GdIr2B2 (Fddd): theory against experiment

### Volume
| source | value | notes |
|---|---|---|
| DFT-PBE | 14.89 Å³/atom | calculated |
| DFT-r2SCAN | 14.69 Å³/atom | calculated |
| PBE+U | 14.93 Å³/atom | calculated |
| expt. | 14.56 Å³/atom | diffraction |